DFT-HSE06 predicts that tetragonal AuTa2Zn (P4/mmm) has a C13 of 144.7 GPa, a C33 of 254.8 GPa, a C44 of 126.6 GPa, a Voigt-Reuss-Hill Poisson ratio ν_VRH of 0.310, a longitudinal sound speed in the polycrystalline material of 4.287 km s⁻¹ and a polycrystalline transverse sound velocity of 2.248 km s⁻¹.
HSEsol gives orthorhombic In4IrPtSr2 (Amm2) (with the lattice vectors of Sr2CoIrIn4) a calculated VBM–CBM gap of 0.00 eV.
DFT (LDA) gives L10 FeNi (P4/mmm) (shear strain of +2.4% between the [001] and [100] directions) a lowest zone-center optical phonon frequency (negative if imaginary) of 212.0 1/cm.
DFT-PBEsol gives orthorhombic Ga3P2Sb (Imm2) (remark: doubtful) an average high-frequency dielectric constant of 13.37 and a n_avg (long-wavelength limit, mean over directions) of 3.656.
DFT (LDA) gives monoclinic CO3Sr (P2_1/m) a hole effective mass mh* harmonically averaged over directions of 1.814 m₀.
DFT-HSE06 predicts that Mo2In3Sb (Fmm2) has a K0 of 102 GPa.
In the lab, Ga2O4Zn (Fd-3m) shows a highest zone-centre phonon of 706 cm⁻¹ (powder, Raman). PET-OMat-S (machine-learned potential) gives orthorhombic Ga2O4Zn (Imma) (remark: without LO-TO splitting) a top zone-centre optical mode of 663 1/cm.
PET-OMAD-S (machine-learned potential) predicts that monoclinic BeCd3SeTe3 (Cm) has a volume of 29.3 Å3/atom.
DFT-r2SCAN predicts that cubic CoCuRhTi (F-43m) has a formation energy of -0.31 eV/atom.
MACE-MPA-0 (machine-learned potential) predicts that tetragonal Au4Hf (I4/m) has a C44 of 43.36 GPa, a Voigt-Reuss-Hill Poisson ratio ν_VRH of 0.397, a longitudinal sound speed in the polycrystalline material of 3.364 km s⁻¹, a polycrystalline transverse sound velocity of 1.389 km s⁻¹ and a Debye temperature ΘD from the average sound velocity of 178.0 K.
DFT-HSE06 predicts that cubic Ba6S8Sn (Fm-3m) (remark: doubtful) has a hole effective mass mh* harmonically averaged over directions of 0.833 m₀.
HSEsol gives VHfTaC3 (Imm2) a DOS within ~0.2 eV of EF of 0.287 states/eV per atom.